Al4Sb3P (P-43m) by SOGGA11 → G$_H$ 27.40 GPa, Hill-averaged Young's modulus 71.63 GPa, E$_{mix}$ (ref. AlP and AlSb, both F$\bar{4}$3m) 45.32 meV atom⁻¹, Poisson's ratio from the Hill-averaged bulk and shear moduli 0.307, theoretical Vickers hardness (H$_v$, empirical model) 4.137 GPa, longitudinal wave velocity of the polycrystalline aggregate 5.027 km/s
Ba$_3$TiFe$_2$O$_9$ (P$\bar{3}$m1), neutral interstitial lithium (Li$_{i}$), 30-atom supercell by LDA+U → total spin moment m$_s$ of the cell 17 μB, largest single-site spin moment (m$_{max}$) 3.694 μB
Mg$_2$SiGeO$_6$ (C2/m) by hybrid DFT (HSE06) → ρ 4.755 g/cm3, average distance from each atom to its closest neighbor 1.866 Å, unit-cell parameter a 9.209 Å, cell length b 2.742 Å, c-axis lattice parameter 6.787 Å, interaxial angle β in the conventional cell 91.52 degrees
InSbTe4 (C2/m), (010) surface, 8.6 Å film by mBEEF (remark: doubtful: it includes the strain energy of another functional's geometry) → surface energy σ 0.21 J m-2
La2RhAu3Zn4 (P-4m2), neutral Zn-on-Au antisite (4-fold site), 30-atom cell, from the pure elements by hybrid DFT (HSE06) (remark: doubtful: it includes the strain energy of another functional's geometry) → E$_{form}$ 0.49 eV
Ba$_3$Fe$_2$InO$_9$ (P$\bar{3}$m1), zinc substitutional on iron (Zn$_{Fe}$), 1 in every 4 substituted by DFT (r2SCAN) (remark: doubtful) → density of states N(E) averaged over approximately E$_F$ ± 0.4 eV 0.306 states/eV per atom, DOS spin polarization near E$_F$ -36.32 %, total spin moment m$_s$ of the cell 10.8 μB
ordered AlP$_{0.5}$As$_{0.5}$ (P4/mmm) by DFT (PBEsol) → bulk modulus K 99 GPa
Mn2Sb2O7 (Fd-3m), S substituting for O (4-fold site), 1 in 28 by HSE12 (remark: not the ground state) → calculated widest band gap in the vicinity of the Fermi level 1.589 eV, calculated HOMO-LUMO energy gap ΔE$_{HL}$ 1.589 eV, total spin moment m$_s$ of the cell 40 μB, largest single-site spin moment (m$_{max}$) 4.491 μB
MgMn$_2$Cl$_6$ (C2/m) by HISS (remark: not the ground state; doubtful) → effective mass of electrons 1.13 mₑ
ordered Hg$_{0.4}$Zn$_{0.6}$S (Imm2) by DFT (PBEsol) → bulk modulus K 70 GPa
BaPtGe3 (I4mm), Pd substituting for Pt, 1 in 5 by PET-OMat-S (machine-learned potential) → substitutional energy 0.36 eV
LiAuP2 (C2/m), (010) surface, 8.0 Å film by HSEsol → calculated VBM–CBM gap 0.00 eV
ordered Mg$_{2.5}$Zn$_{0.5}$N$_2$ (Pmmn), arsenic substitutional on nitrogen (As$_{N}$) (6-fold site), 1 in every 16 substituted by DFT (r2SCAN) (remark: doubtful) → substitutional energy 1.62 eV
SrAg$_3$Ga$_2$ (P$\bar{1}$), neutral interstitial carbon (C$_{i}$), 24-atom supercell, referenced to the pure elements by DFT (r2SCAN) → E$_{form}$ 2.77 eV
ordered W$_{0.4}$Mo$_{0.6}$Se$_2$ (Cm), nanosheet, 2 layers thick by r2SCAN+rVV10 (remark: doubtful) → IP 5.25 eV
LaYNi$_2$O$_5$ (Pm) by PET-MAD-S 1.6 (machine-learned potential) → bulk modulus K 142 GPa
Fr$_2$TlAlF$_6$(110) surface (Fm$\bar{3}$m), 6.4 Å thick film by DFT (r2SCAN) → IP 7.01 eV
Lu$_2$O$_3$ (R$\bar{3}$c), nitrogen substitutional on oxygen (N$_{O}$), 1 in every 18 substituted by hybrid DFT (HSE06) → substitutional energy 5.63 eV
ScInGa$_2$N$_4$(010) surface (C2/m), 7.8 Å thick film by TASK → IP 4.17 eV
TiMo (Pmmn), neutral Ti-on-Mo antisite (8-fold site), 32-atom cell, Ti-rich by optB88-vdW (remark: doubtful: it includes the strain energy of another functional's geometry) → E$_{form}$ 0.25 eV
Sr$_2$MgAu$_3$Al$_4$ (P$\bar{4}$m2), neutral native strontium interstitial (Sr$_{i}$), 30-atom supercell by DFT (r2SCAN) → largest displacement of a host atom 1.750 Å
Ag$_2$Al (Cm), neutral aluminum vacancy (V$_{Al}$) (site 1 of 2), aluminum-rich, 36 atoms/cell by DFT (r2SCAN) → E$_{form}$ 0.84 eV
Y10Sn3As3 (P-62m), neutral H interstitial, 32-atom cell, from the pure elements by DFT (PBEsol) → E$_{form}$ -0.82 eV
TaVMn$_2$Co$_4$ (P4/mmm) by DFT (r2SCAN) → cell volume per atom 12.5 Å^3/atom
VPd (P4/mmm), (110) surface, 3.8 Å film by hybrid DFT (HSE06) (remark: doubtful: it includes the strain energy of another functional's geometry) → surface energy σ 2.20 J m-2
Mg$_2$GeSi$_2$O$_8$(001) surface (C2/m), 22.9 Å thick film by hybrid DFT (HSE06) → calculated VBM–CBM gap 4.27 eV
Sc2Rh4InAl (P4/mmm) by hybrid DFT (HSE06) → density of states N(E) averaged over approximately E$_F$ ± 0.4 eV 0.167 states/eV per atom
L12 Pt3Sn (Pm-3m) by DFT (r2SCAN) → cell volume per atom 16.4 Å^3/atom; vs expt.: volume 16.00 Å³/atom (diffraction)
TiTaNb (I4mm) by PET-OMAD-S (machine-learned potential) → bulk modulus K 134 GPa
Mg$_2$Au$_3$Bi(110) surface (P4/mmm), 9.4 Å thick film by MS1 (remark: doubtful) → density of states N(E) averaged over approximately E$_F$ ± 0.2 eV 0.285 states/eV per atom
Co12HfTiSi8 (P-6m2) by r2SCAN-L → ΔH$_f$ -0.49 eV/atom
YNi$_2$Zn$_4$(001) surface (P4$_2$/mnm), 4.0 Å thick film by DFT-LDA (remark: doubtful: it includes the strain energy of another functional's geometry) → surface energy σ 2.00 J m-2